First-principles data

Compound	Symmetry	System	Theory	Remark	Volume [Å³ per atom]	measured
HfMo$_{3}$N$_{4}$	C2/m	-	r2SCAN	-	10	-
B2 TiPt	Pm$\bar{3}$m	-	PBEsol	-	15	volume 16.26 Å³/atom (diffraction)
Nb$_{2}$TiN$_{3}$	Immm	(100) plane strained biaxially by +3%	r2SCAN+D3(BJ)	-	11	-
CuNCO	R$\bar{3}$	-	rev-vdW-DF2	-	13	-
TiPt$_{2}$S$_{2}$Se$_{4}$	P3m1	-	rev-vdW-DF2	-	20	-
Hg$_{2}$Zn$_{5}$Te$_{7}$	I$\bar{4}$m2	-	vdW-DF-cx	-	31	-
Re$_{7}$Fe	Fm$\bar{3}$m	-	PBEsol	-	14	-
Ti$_{2}$MnCoSb$_{2}$	R3m	-	r2SCAN	doubtful	18	-
Ni2Pd4Ge3	Amm2	-2% biaxial strain in the (001) plane	MACE-MPA-0 (machine-learned potential)	-	14	-
UPtGa$_{5}$	P4/mmm	-	LDA	-	17	-
IrPtGe$_{2}$Si$_{2}$	R$\bar{3}$m	-	r2SCAN	-	17	-
Fe$_{2}$Pd$_{3}$Ni$_{3}$	Pm	(001) plane strained biaxially by -0.75%	EAM (force field)	-	13	-
Co$_{2}$Pt$_{4}$AuNi	P4mm	-	PBEsol	-	14	-
HfRhPb	Pnma	-	PET-OMAD-S (machine-learned potential)	-	20	-
Nb3Si5C8	P3m1	-	r2SCAN	-	12	-
Ga$_{2}$AlP$_{3}$	Cm	(010) plane strained biaxially by +2%	r2SCAN	-	21	-
C14H4S12	P-1	at 2 GPa	r2SCAN+D3(BJ)	-	14	C14H4S12 (P-1) at ambient pressure: volume 15.67 Å³/atom (292 K, diffraction)
SnReS$_{4}$	P3m1	-	rVV10	-	21	-
HgPbZn2S3Se	Cm	-	r2SCAN+rVV10	-	25	-
InGa$_{5}$P$_{2}$As$_{4}$	P3m1	-	N12	-	22	-
Ba$_{4}$NiP	P2/m	-	LDA	-	40	-
YWO$_{4}$	Cmmm	(010) plane strained biaxially by -1.5%	SevenNet-l3i5 (machine-learned potential)	-	13	-
LaSnTe$_{3}$	P$\bar{3}$1m	-	MACE-MPA-0+D3(BJ) (machine-learned potential)	-	36	-
BaCu$_{2}$O$_{2}$	I4$_{1}$/amd	-	r2SCAN	-	16	volume 16.48 Å³/atom (diffraction)